compound & space group & system & method & remark & result & experiment \\
\hline
BaBrI & P3m1 & - & DFT-LDA & - & C$_{33}$ 14.06 GPa; C$_{44}$ 7.66 GPa & - \\
gamma-Ge3N4 & Fd-3m & - & DFT (r2SCAN) & - & crystal density 6.543 g cm⁻³; mean NN distance 1.923 Å; unit-cell parameter a 8.224 Å; mean first-shell distance at the Ge site 1.968 Å & density = 6.57 g/cm³ (γ, spinel), a = 8.213 Å (powder, X-ray diffraction) \\
rhombohedral Zn$_{7}$S$_{4}$Se$_{3}$ & R3m, no. 160 & -1.2% biaxial strain in the (0001) plane & Stillinger-Weber (force field) & - & E$_{strain}$ 2.585 meV per atom; average of the two in-plane principal stresses (tension taken as positive) -1.671 GPa & - \\
hexagonal MoWSe$_{2}$Te$_{2}$ & P-6m2, no. 187 & -2.25% biaxial strain in the (0001) plane & PBE+D3(BJ) & doubtful & static ε$_{r}$ 18 & - \\
monoclinic Sn$_{2}$Si$_{2}$SO$_{7}$ & Cm, no. 8 & - & SevenNet-l3i5 (machine-learned potential) & - & enthalpy of formation -1.8 eV atom⁻¹ & - \\
orthorhombic ZrHfSr$_{2}$O$_{6}$ & Pmna, no. 53 & - & optB88-vdW & - & calculated electronic band gap 3.8 eV & - \\
orthorhombic Nb$_{2}$FeAlBa$_{4}$O$_{12}$ & Amm2, no. 38 & +4.5% uniaxial strain along [010] & PBEsol+U & - & largest on-site spin moment 4.215 μB & - \\
3C-SiC & F-43m & - & PBE+D3(BJ) & - & atomic volume 10 A^3/atom & volume = 10.35 Å³/atom (diffraction) \\
cubic lead titanate & Pm-3m, no. 221 & - & DFT (PBEsol) & - & enthalpy of formation -2.4 eV atom⁻¹ & PbTiO3 (macedonite, P4mm): formation enthalpy = -1198.7 kJ/mol (298.15 K) \\
GeSi3C4 & Cm & -1% biaxial strain in the (001) plane & GFN1-xTB (tight binding) & - & N(E) within ~0.2 eV of E$_{F}$ 0.166 states/eV per atom; E$_{strain}$ 2.228 meV per atom; average of the two in-plane principal stresses (tension taken as positive) -3.029 GPa & - \\
Pb2HfTiO6 & Pmm2 & - & B3LYP & - & calculated electronic band gap 4.0 eV & - \\
trigonal Mg$_{8}$S$_{7}$Se & P3m1, no. 156 & - & DFT-LDA & - & enthalpy of formation -1.5 eV atom⁻¹ & - \\
trigonal HfSi$_{4}$C$_{5}$ & P3m1, no. 156 & - & DFT (PBEsol) & - & enthalpy of formation -0.1 eV atom⁻¹ & - \\
Sn3N4 & P31c & - & PET-MAD-S 1.6 (machine-learned potential) & - & bulk modulus 119 GPa & Sn3N4 (Fd-3m): bulk modulus = 158 GPa (powder, high-pressure X-ray diffraction in argon) \\
orthorhombic IrTaSi$_{2}$ & Pmn2$_{1}$, no. 31 & - & DFT (PBE) & - & enthalpy of formation -0.4 eV atom⁻¹ & - \\
Ti & Fm-3m & - & DFT-LDA & - & C$_{44}$ 55.58 GPa & - \\